PBEsol predicts that the Cl3 Cu1 Rb1(100) surface (I4/mcm) (10.5 Å film) has a calculated band gap of 0.0 eV. HSE06 predicts that the (110) surface of Mn4CoAl5 (P4/mmm) (5.8 Å film) has a calculated band gap of 0.0 eV. r²SCAN+rVV10 predicts that In2 Ni4 Sr1 (I4/mcm) has a calculated band gap of 0.0 eV. r²SCAN+SOC gives TaRu3Al2 (P4/mmm) a calculated band gap of 0.0 eV. HSE03 gives a (010) thin film of Ca1 Mg5 Sn6 (about 14 Å thick ({110} on the underlying tetragonal axes), with Ag for the outermost Mg) a calculated band gap of 0.0 eV. HSE06 gives the (111) surface of Pd2Si (Fm-3m) (13.1 Å film) a calculated band gap of 0.0 eV. Experimentally, bulk Pd2Si (P-62m) has a band gap of 0 eV (a metal, no gap). HSE06 predicts that the Co1 Pt1(110) surface (P4/nmm) (7.6 Å film) has a calculated band gap of 0.0 eV. Experimentally, bulk Co1 Pt1 (P4/mmm) has a band gap of 0 eV (metallic, no gap). HSE06 gives a (010) thin film of Au5 Cu1 (about 8 Å thick ({11-20} on the underlying hexagonal axes), with Pd for the outermost Au) a calculated band gap of 0.0 eV. HISS gives the (11-20) surface of Cs2K2HgSb2 (R-3m) (15.2 Å film) a calculated band gap of 1.1 eV. HSE06 gives the As2 In3 P1(100) surface (I4̄m2) (4.3 Å film) a calculated band gap of 2.2 eV. When bulk As2 In3 P1 (alloy, F-43m) is measured, the band gap is 0.7 eV (0 K, transmission edge and photoluminescence). r2SCAN predicts that a (110) thin film of Al1 Si1 Y1 (about 7 Å thick (on the ordered crystal's own axes), with In for the outermost Al) has a calculated band gap of 0.0 eV. HSE12s predicts that the Hg5 Se1 Te4(100) surface (I4̄) (20.3 Å film) has a calculated band gap of 1.0 eV. r2SCAN predicts that O7 S1 Sn4 (R3) has a calculated band gap of 0.7 eV. HSE06 predicts that a (001) thin film of Ge2 La1 Pd1 (about 9 Å thick, with Y for the outermost La) has a calculated band gap of 0.0 eV. HSEsol gives Ag2 Se2 Si1 Te1 (Imm2) a calculated band gap of 0.9 eV. LDA predicts that Al3 Cu1 La3 Si2 (P6̄2m) has a calculated band gap of 0.0 eV.